Computed values

Crystal, Space group, Case, Functional, Remark, Result, experiment
In3Ga3Se2STe3, -, sheet, PBE0+D3(BJ)-ATM, doubtful, EA 3.89 eV, -
NiCoCa₃O₆, No. 167, -, PBE+U, -, net magnetic moment μ 0.27 μB per atom, -
Na2FeO4, Cmcm, -2.4% biaxial strain in the (001) plane, GGA-PBE, -, cell parameter a 5.761 Å; lattice constant b 9.123 Å; lattice parameter c 7.339 Å; crystal density 2.855 g/cc; mean NN distance 1.855 Å; d_min(Fe–first shell) 1.642 Å, "Na2FeO4 (Cmcm): a = 5.675, b = 9.349, c = 7.16 Å (powder, diffraction cell quoted from ICSD 50478, on the paper's own axes)"
Al2PAs, R3m, -, GGA-PBE, -, ΔH_f -0.55 eV atom⁻¹, -
CuAuCs₆O₂, No. 187, -, GGA-PBEsol, -, ΔH_f -0.60 eV atom⁻¹, -
ordered Mg₀.₂₅Zn₀.₇₅O, No. 156, (0001) in-plane biaxial strain of -1.6%, GLLB-SC, -, m_e* 0.30 mₑ, -
SnCd₃Pt₃Sb, No. 6, -, GGA-PBE, -, atomic volume 21.4 Å3/atom, -
Sn, No. 194, -, PBE+D3, -, atomic volume 36.1 Å3/atom, Sn (I41/amd): volume = 27.05 Å³/atom (diffraction)
TiTa2NbO8, Immm, at 4 GPa, r²SCAN, -, N(E) within ~0.4 eV of E_F 0.484 states/eV per atom, -
SnZrPb₂O₆, No. 38, (100) in-plane biaxial strain of -1%, PBE0@PBE, -, calculated smallest valence-to-conduction band gap at the same k-point 4.475 eV, -
CdZnSe2, R3m, -, GGA-PBEsol, -, atomic volume 25.1 Å3/atom, -
Pb2TiMoO6, I4/m, -, CHGNet 0.3.0 (machine-learned potential), -, elastic constant C11 185.5 GPa; elastic constant C12 107.9 GPa; elastic constant C13 115.3 GPa; elastic constant C33 234.2 GPa; elastic constant C44 -31.23 GPa, -